crystal	symmetry	system	experiment	method	remark	result
monoclinic RuRhAl₂	Pm	neutral ruthenium vacancy (site 1 of 3), 24-atom cell	-	SCAN	doubtful	density of states within about 0.4 eV of the Fermi energy 0.278 states/eV per atom
tetragonal PtZnAl₄	I422	(100) surface, 12.3 Å film	-	LDA	doubtful	density of states within about 0.2 eV of the Fermi energy 0.427 states/eV per atom
trigonal Sn₂Si₃Ge₃C₂	P3m1	-	-	AM05	doubtful: it includes the strain energy of another functional's geometry	formation energy per atom 0.5 eV atom⁻¹
GaBAsN	Cm	-	-	LDA	-	calculated band-gap energy 1.0 eV
monoclinic TiPdSi₂	P2₁/m	(010) surface, 3.5 Å film	-	BLYP	-	density of states within about 0.2 eV of the Fermi energy 0.747 states/eV per atom
monoclinic Si₃CGe₂	Cm	neutral carbon on the germanium site, 30-atom cell	-	GFN1-xTB (tight binding)	-	density of states within about 0.4 eV of the Fermi energy 0.056 states/eV per atom
Mo₄TeSeS₆	-	freestanding sheet	-	PET-MAD-S 1.6 (machine-learned potential)	-	mixing energy relative to isostructural Mo₂SeS₃ and Mo₂TeS₃ sheets 2.190 meV atom⁻¹
monoclinic HfSn₂SSe₅	Cm	freestanding sheet, 2 layers	-	PBE+D3(BJ)	-	mean nearest-neighbour (NN) spacing 2.659 Å; vertical distance between the top and bottom atoms 9.308 Å; average interlayer distance d 6.069 Å
orthorhombic GaAl₅P₆	Pmm2	-	-	LDA	-	calculated band-gap energy 1.4 eV
trigonal WMoSSe₃	P3m1	arsenic atom occupying a selenium lattice site (site 3 of 3), under -2% of biaxial strain in the (0001) plane, 1 in 12	-	PBE	doubtful: it includes the strain energy of another functional's geometry	energy of substitution 1.6 eV
GaAl	Pm	neutral Ga vacancy (next to 5 Al and 7 Ga), 32-atom cell	-	PBEsol	-	density of states within about 0.4 eV of the Fermi energy 0.371 states/eV per atom
4H-Ge	P63/mmc	(0001) surface, 6.7 Å film, hydrogen-capped	-	PBEsol	-	electron affinity χ 3.8 eV
La2Zn6Sn2Ge	Amm2	-	-	vdW-DF2	-	volume 24 Å³/atom
tetragonal ordered Ge₀.₅Si₀.₅O₂	P-42₁m	(100) surface, 6.5 Å film	-	PBEsol+D3	-	electron affinity χ 5.5 eV
CdHfO3	R3c	-	-	PBE0	-	calculated largest gap near EF 4.871 eV; calculated electronic gap between occupied and empty levels 4.871 eV
rhombohedral In₄Al₄P₄SbAs₃	R3m	-	-	PET-MAD-S 1.6 (machine-learned potential)	-	arithmetic mean of the Voigt and Reuss shear moduli 31.98 GPa; isotropic Young's modulus in the Voigt–Reuss–Hill (VRH) scheme 82.21 GPa; elastic constant C11 113.8 GPa; elastic constant C12 43.11 GPa; elastic constant C13 34.79 GPa; elastic constant C33 121.2 GPa
orthorhombic Y₂Ni₂Ge	Immm	-	-	r²SCAN+rVV10	doubtful: it includes the strain energy of another functional's geometry	formation energy per atom -0.6 eV atom⁻¹
OsRuAs4	P2/m	neutral As vacancy (next to 1 As, 2 Os and 1 Ru), 24-atom cell, from the pure elements	-	PBE	-	energy of formation 3.3 eV
anatase-type ZrO₂	I4₁/amd	phosphorus atom occupying an oxygen lattice site, 1 in 20	undoped ZrO2 (P21/c): band gap = 5.5 eV	HSE06@PBE	doubtful	calculated largest gap near EF 1.892 eV
rhombohedral TiSiC₂	R3m	nitrogen atom occupying a carbon lattice site (next to 1 Si and 3 Ti), 1 in 14	-	PBE	doubtful: it includes the strain energy of another functional's geometry	energy of substitution -2.3 eV
HfZrTiSe6	R3	sheet, 1 layer	-	PBE+D3(BJ)	-	ionization potential 5.3 eV
trigonal Zr₃S₂Se₄	P-3m1	neutral selenium on the sulfur site, 36-atom cell	-	r²SCAN+D3(BJ)	-	calculated largest gap near EF 0.603 eV; calculated electronic gap between occupied and empty levels 0.603 eV
trigonal Hg₆SSe₂Te₃	P3m1	neutral selenium vacancy (site 2 of 2), 36-atom cell, from the pure elements	-	SevenNet-0 (machine-learned potential)	-	energy of formation 0.9 eV
tetragonal ordered Sn₀.₅Ge₀.₅O₂	I-4m2	(100) surface, 5.8 Å film	-	PBEsol	-	E_surf 0.9 J m-2
monoclinic GaAuS₃	Cc	-	-	HSE06@PBE	-	calculated band-gap energy 2.1 eV
Fe	Fm-3m	(111) surface, 17.7 Å film	Fe (Im-3m): mean surface energy = 2.1 J/m² (generally measured just below the melting point)	PBEsol	doubtful: the reference from which the result counts may be unsound	E_surf 3.2 J m-2
monoclinic CaV₂O₆	C2/m	(110) surface, 6.8 Å film	-	PBEsol	-	electron affinity χ 4.7 eV
rhombohedral CoAl	R-3m	(11-20) surface, 6.7 Å film	-	PBEsol	-	work function Φ 4.2 eV
trigonal ordered Ga₀.₇₅Al₀.₂₅As	P3m1	(11-20) surface, 4.0 Å film	-	PBEsol	-	ionization potential 5.6 eV
Li2CuMo2O8	P-1	-	-	PBE0	-	largest atomic spin magnetic moment 0.754 μ_B
Ge5Si	Cm	In substituting for Si, under +1.5% of biaxial strain in the (11-20) plane ({110} on the underlying cubic axes), 1 in 4	-	PBEsol	doubtful: it includes the strain energy of another functional's geometry	energy of substitution 0.5 eV
rhombohedral Mo₂N	R-3m	(10-11) surface, 9.8 Å film	-	WC	-	density of states within about 0.2 eV of the Fermi energy 0.655 states/eV per atom